Computed values

According to PET-OMat-S (machine-learned potential), monoclinic Ce2NOCl [P2/m, #10] has a volume of 19.8 Å³/atom. According to HSE06, trigonal Ti5Mo4 intermetallic [P-3m1, #164] ((10-10) plane strained biaxially by +1.2%) has a computed band gap of 0.00 eV. According to r2SCAN+D3(BJ), monoclinic C7H4Cl2O [P21, #4] has a lattice constant a of 3.772 Å, a lattice constant b of 14.88 Å, a lattice constant c of 6.110 Å, a density of 1.696 g/cm³, a mean distance to the nearest neighbour of 1.253 Å and a β of the conventional cell of 92.10 °. In experiments on it, a = 3.809, b = 14.889, c = 6.201 Å (single crystal, 120 K, single-crystal X-ray diffraction, on the paper's own axes). According to PBEsol, tetragonal FePtAl2 intermetallic [P4/mmm, #123] has a formation energy of -0.72 eV/atom.